Simulation summary

PET-OMat-S+D3(BJ) (machine-learned potential) run on Al5As4Sb (I-4m2, #119), under uniaxial strain of -1% in the [001] direction finished: atomic volume = 24 Å^3/atom
LDA run on HP1-S2Si (P2_1/c, #14) finished: lowest zone-centre optic mode frequency (negative when imaginary) = 82.63 cm^-1
r2SCAN run on Cd2OS (I-42d, #122) finished: atomic volume = 20 Å^3/atom
AM05 run on As2Ga5N3 (R3m, #160) (remark: doubtful: it includes the strain energy of another functional's geometry) finished: formation enthalpy = -0.2 eV per atom
optPBE-vdW run on Au2HfTi (P4mm, #99) finished: atomic volume = 19 Å^3/atom
HSE06 run on Mo2NbW (F-43m, #216) finished: lowest zone-centre optic mode frequency (negative when imaginary) = 193.4 cm^-1
PBEsol run on wurtzite MgSe finished: lowest zone-centre optic mode frequency (negative when imaginary) = 53.96 cm^-1
WC run on BaSr2Ca2O5 (C2/m) (remark: doubtful: it includes the strain energy of another functional's geometry) finished: formation enthalpy = -2.8 eV per atom
PET-OMat-S (machine-learned potential) run on Mo4NbTi (P-3m1, #164) finished: lowest zone-centre optic mode frequency (negative when imaginary) = 169.4 cm^-1
r2SCAN run on wurtzite BeO, -1% biaxial strain parallel to (10-10) finished: atomic volume = 7 Å^3/atom; vs experiment: unstrained BeO (P63mc): volume = 6.90 Å³/atom (diffraction)
HISS run on Ti3W2Al (P4/mmm) finished: atomic volume = 16 Å^3/atom
PBEsol run on Mg6SnS8 (Fm-3m) finished: orientationally averaged effective hole mass (harmonic average) = 0.753 m_0, VRH shear modulus G = 45.44 GPa, E_Hill = 110.7 GPa, single-crystal elastic constant C11 = 124.9 GPa, single-crystal elastic constant C12 = 35.66 GPa